Calculations on cubic V3Re2B [P4132, no. 213] with PBE yield a cell volume per atom of 13 Å³ per atom. As measured, BaSe (Fm-3m) has a volume of 35.94 Å³/atom (diffraction). With PBE, we obtain for rock-salt barium selenide [Fm-3m, no. 225] a cell volume per atom of 37 Å³ per atom. With PBE, we obtain for rhombohedral Li4Mg2PbSn [R-3m, no. 166] (ε_[0001] = +3%, uniaxial) a mean lateral strain ε_lat of -0.141 %. Calculations on monoclinic CdZn4O5 [Cm, no. 8] (ε_biax = +1.6% in the (001) plane, all other strains zero) with PBEsol (remark: doubtful: the gap is so narrow that the bands may be inverted) yield a conduction-band effective mass of 0.05 m_0. With LDA, we obtain for monoclinic Mg3Zn5O8 [Pm, no. 6] (ε_[001] = -1%, uniaxial) a cell volume per atom of 11 Å³ per atom. With LDA, we obtain for hexagonal MoVS4 [P-6m2, no. 187] a total magnetic moment per atom of 0.1 Bohr magnetons per atom. Calculations on monoclinic PdNi3GeSi3 [Pm, no. 6] (ε_biax = -2.25% in the (100) plane, all other strains zero) with PBE yield a calculated band gap of 0.0 eV. With PBE, we obtain for tetragonal LaZn2SnAs [P4/nmm, no. 129] a formation enthalpy of -0.5 eV atom⁻¹.